{"formula": "AlO3Y", "sg": "R-3c", "expt.": "AlO3Y (perovskite, Pnma): formation enthalpy = -1813.4 kJ/mol (298 K)", "xc": "PBEsol", "enthalpy of formation [eV/atom]": -3.50}
{"formula": "HgZnSnS4", "sg": "I-4", "case": "-4.5% uniaxial strain along [110]", "xc": "PBEsol", "strain energy [meV/atom]": 6.828, "tension-positive uniaxial stress [GPa]": -2.022}
{"formula": "zinc-blende CTi", "sg": "F-43m", "expt.": "CTi (Fm-3m): Young's modulus = 450 GPa; CTi (face centered cubic, Fm-3m): shear modulus = 186 GPa", "xc": "PBEsol", "GH [GPa]": 33.69, "E_VRH [GPa]": 94.93, "single-crystal elastic constant C11 [GPa]": 194.5, "single-crystal elastic constant C12 [GPa]": 162.8, "single-crystal elastic constant C44 [GPa]": 55.55}
{"formula": "CGe2Si2Ta", "sg": "P3m1", "case": "biaxially strained by -4.5% in the (0001) plane", "xc": "PBE", "density of electronic states g(E) within roughly 0.4 eV on either side of the Fermi level [states/eV per atom]": 0.404, "strain energy [meV/atom]": 39.23, "average in-plane normal stress (+ tensile, − compressive) [GPa]": -7.202}
{"formula": "Al9MnVZn", "sg": "P-6m2", "xc": "SevenNet-0 (machine-learned potential)", "volume per atom [Å^3/atom]": 15.5}
{"formula": "CuAu-ordered GaAlN2", "sg": "P-4m2", "case": "-1% biaxial strain in the (001) plane", "xc": "MACE-MPA-0+D3(BJ) (machine-learned potential)", "volume per atom [Å^3/atom]": 10.8}
{"formula": "In6Ga2Te7S", "sg": "Amm2", "xc": "r2SCAN", "volume per atom [Å^3/atom]": 31.3}
{"formula": "CN5Nb5Zr", "sg": "P3m1", "case": "pressure: 8 GPa", "xc": "r2SCAN", "volume per atom [Å^3/atom]": 10.8}
{"formula": "Al4NiPt3", "sg": "R3", "case": "biaxially strained by +2.4% in the (0001) plane", "xc": "PBEsol", "volume per atom [Å^3/atom]": 14.3}
{"formula": "ordered Mg0.5Zn0.5O", "sg": "P3m1", "case": "uniaxial [0001] strain of +1.5%", "xc": "PBE+D3", "electron effective mass [mₑ]": 0.27}
{"formula": "Mn2NiPt", "sg": "Cmmm", "xc": "PBEsol", "volume per atom [Å^3/atom]": 13.3}
{"formula": "Bi2CaMn", "sg": "P4/nmm", "case": "biaxially strained by -2% in the (110) plane", "xc": "PBE", "magnetization M [μ_B/atom]": 0.00}
{"formula": "2H delafossite CuGaO2", "xc": "LDA", "remark": "doubtful", "single-crystal elastic constant C11 [GPa]": 266.5, "single-crystal elastic constant C12 [GPa]": 95.26, "Poisson's ratio (Voigt–Reuss–Hill average)": 0.339, "polycrystalline longitudinal elastic wave velocity vl [km/s]": 6.506}
{"formula": "CdMg5Te6", "sg": "C2", "case": "+2% axial strain along [010] at fixed cross-section", "xc": "HSE06@PBE", "calculated minimum direct band gap [eV]": 1.779}
{"formula": "ordered Ga0.625Al0.375N", "sg": "Cm", "case": "(001) plane strained biaxially by +2.4%, remaining dimensions unchanged", "xc": "LDA", "harmonic mean of the directional hole effective masses [mₑ]": 0.482}
{"formula": "w-BN", "sg": "P63mc", "case": "-1% uniaxial strain along [1-100]", "expt.": "unstrained BN (hexagonal, P63/mmc): band gap = 6.4 eV (approximate)", "xc": "r2SCAN", "calculated energy band gap [eV]": 5.65}
{"formula": "NbMoN2", "sg": "Imm2", "case": "-1.5% biaxial strain in the (001) plane", "xc": "PBE", "density of electronic states g(E) within roughly 0.2 eV on either side of the Fermi level [states/eV per atom]": 0.371}
{"formula": "FFe2N", "sg": "R-3m", "xc": "MACE-MPA-0 (machine-learned potential)", "remark": "without LO-TO splitting", "highest Γ-point phonon frequency [cm^-1]": 438}
{"formula": "Na2O", "sg": "Pn-3m", "xc": "SevenNet-0 (machine-learned potential)", "frequency of the lowest Γ-point optical mode (negative values denote imaginary frequencies) [cm^-1]": -95.15}
{"formula": "Cr2NbN3", "sg": "Immm", "xc": "vdW-DF-cx", "magnetization M [μ_B/atom]": 0.74}
{"formula": "BaFLiTe", "sg": "P4/nmm", "case": "(110) plane strained biaxially by -2.4%, remaining dimensions unchanged", "xc": "PBEsol", "calculated minimum direct band gap [eV]": 2.506}
{"formula": "WMo", "sg": "Ama2", "case": "+1.6% biaxial strain in the (010) plane", "xc": "MACE-MPA-0 (machine-learned potential)", "strain energy [meV/atom]": 6.573, "average in-plane normal stress (+ tensile, − compressive) [GPa]": 4.081}
{"formula": "Al4Mo2PtRh", "sg": "R-3m", "case": "pressure: 12 GPa", "xc": "PBE", "lattice parameter along the a axis [Å]": 4.269, "c-axis lattice parameter [Å]": 20.89, "density [g/cc]": 9.034, "mean nearest-neighbour (NN) spacing [Å]": 2.586, "avg. NN distance at the Pt site (14 neighbors) [Å]": 2.792}
{"formula": "rock-salt CTa", "sg": "Fm-3m", "xc": "rVV10", "calculated energy band gap [eV]": 0.00}